Calculated properties

Within DFT (PBE), the Mn_Co defect in trigonal Co₂NiSi₆ (P3̄m1) (dopant: Mn, 12.5%) is found to have a N(E) within ~0.4 eV of E_F of 0.315 states/eV per atom and a spin polarisation near the Fermi level of -3.94 %.

In the lab, Be5Hf (P6/mmm) shows a = 4.519, c = 3.465 Å (D2d) and a density of 6.006 g/cm³ (X-ray density). Within DFT (PBE), hexagonal Be₅Hf (P6/mmm) is found to have a cell length a of 4.525 Å, a length of lattice vector c of 3.438 Å, a ρ of 6.090 g/cm3, an average nearest-neighbor distance ⟨d_NN⟩ of 2.234 Å and a mean interatomic distance between hafnium and its 18 nearest neighbouring atoms of 2.765 Å.

Within HSEsol, the Ba_La defect in tetragonal LaTeCl (P4/nmm) (dopant: Ba, 25%) is found to have a calculated maximum gap around the Fermi energy of 1.311 eV and a calculated HOMO-LUMO energy gap ΔE_HL of 0.000 eV.

cubic LiInW₂O₆ (Fm3̄m) was studied in PET-MAD-S 1.6 (machine-learned potential), where its θ_D^el equals 510.4 K.

The neutral Va_La defect (next to 6 Sb) in cubic La₄BiSb₃ (Pm3̄m) (relative to the pure elements, supercell of 32 atoms) was studied in DFT (PBE), where its formation enthalpy equals 5.42 eV.

Experimentally, Lu2Si2O7 (C2/m) has a volume of 12.51 Å³/atom (293 K, diffraction). Within PET-OMat-S (machine-learned potential), thortveitite-type Lu₂Si₂O₇ is found to have a V/N of 12.7 Å^3/atom.

The (100) surface of WGeSi (I4mm) (6.6 Å film) was studied in WC, where its N(E) within ~0.2 eV of E_F equals 0.756 states/eV per atom.

Within DFT-LDA, a monoclinic HgP₄(010) slab (P2₁/c) (film 15.6 angstroms in thickness) is found to have a calculated smallest direct gap of 0.473 eV.